First-principles data

According to PBEsol, Nb2GaC MAX phase (-0.5% strain applied along the [0001] axis) has a volume per atom of 14.1 A^3/atom.
At the LAK level, MgCdTe2 [Amm2] (+3% uniaxial strain along [010]) shows a volume per atom of 36.8 A^3/atom.
According to r2SCAN, wurtzite CdTe has a volume per atom of 35.3 A^3/atom. In the lab, CdTe (F-43m) shows a volume of 34.01 Å³/atom (diffraction).
According to CHGNet 0.3.0+D3(BJ) (machine-learned potential), rocksaline MgMoN2 has a volume per atom of 9.6 A^3/atom. Experiment gives it a volume of 9.68 Å³/atom (298 K, diffraction).
At the PBEsol level, orthorhombic NaB6C [Amm2] ((001) plane strained biaxially by +2%) shows a volume per atom of 8.3 A^3/atom.
At the PBEsol level, YNb2Ru3 [P4/mmm] shows a volume per atom of 16.7 A^3/atom.
According to r2SCAN, tetragonal Sr4SbAsBr2 [I-4m2] has a volume per atom of 34.9 A^3/atom.
At the PBEsol level, rhombohedral In2Ga5P6Sb [R3m] shows a volume per atom of 22.7 A^3/atom.
According to PBEsol, Pt2CoPdNi4Si4 [Fmm2] has a volume per atom of 12.1 A^3/atom.
According to r2SCANh+SOC, rhombohedral Sc3In2Al2N7 [R3m] has a volume per atom of 10.8 A^3/atom.
According to r2SCAN, cubic Sr2ScBiO6 [Fm-3m] has a volume per atom of 14.1 A^3/atom.
According to r2SCAN+SOC, tetragonal Hf2Cu2GeSiSb2 [P-4m2] has a volume per atom of 18.3 A^3/atom.
At the r2SCAN level, cubic NiGe [P213] (-2% strain applied along the [111] axis) shows a volume per atom of 12.7 A^3/atom. In experiments on unstrained NiGe (Pnma), the volume is 13.40 Å³/atom (diffraction).
According to r2SCAN+SOC, HfRh4In2Si [P4/mmm] has a volume per atom of 15.6 A^3/atom.
At the MACE-MPA-0 (machine-learned potential) level, tetragonal LiLuCl4 [I41/a] ((100) plane strained biaxially by +1.2%) shows a volume per atom of 22.8 A^3/atom.
At the r2SCAN+rVV10 level, Nb4Cu3Rh [Pmmm] shows a volume per atom of 14.8 A^3/atom.
According to r2SCAN, HgZn4Se2Te3 [R3m] has a volume per atom of 27.4 A^3/atom.
At the PET-OMat-S (machine-learned potential) level, monoclinic CdPb2SnS4 [C2/m] shows a volume per atom of 25.0 A^3/atom.
According to PBEsol, triclinic Sr2Se3 [P-1] has a volume per atom of 29.0 A^3/atom.
According to PET-OMat-S (machine-learned potential), monoclinic Si2GeSn [P2/m] has a volume per atom of 24.7 A^3/atom.
At the r2SCAN+D3(BJ) level, rhombohedral Pt3PdTe8 [R-3m] shows a volume per atom of 26.8 A^3/atom.
At the r2SCAN level, orthorhombic La4PtSeS2 [Imma] (Imma-type order, 62% pairs of dissimilar atoms) shows a volume per atom of 27.1 A^3/atom.
At the MACE-MPA-0 (machine-learned potential) level, orthorhombic FeCoMn [Pnma] (+1% strain applied along the [010] axis) shows a volume per atom of 10.8 A^3/atom.
According to vdW-DF3-opt2, tetragonal Cu2BiScSe4 [I-42m] has a volume per atom of 25.8 A^3/atom.